- Ag2Cd (I4/mmm), (001)-plane biaxial strain: +1.5%, cell clamped out of plane: r²SCAN calculated E_gap 0.00 eV
- InGaPAs (P3m1), +1% (0001) biaxial strain: SevenNet-l3i5 (machine-learned potential) ΔE vs. the undeformed cell 1.773 meV per atom, mean in-plane normal stress in the tension-positive convention 1.119 GPa
- AgGaTe2 (P4/mmm), at 1 GPa: PBE atomic volume 24.9 Å3/atom [experiment: AgGaTe2 (I-42d) at ambient pressure: volume = 29.51 Å³/atom (diffraction)]
- tetragonal lead titanate (P4mm), +1.6% (001) biaxial strain: PBEsol ΔE vs. the undeformed cell 3.435 meV per atom, mean in-plane normal stress in the tension-positive convention 2.926 GPa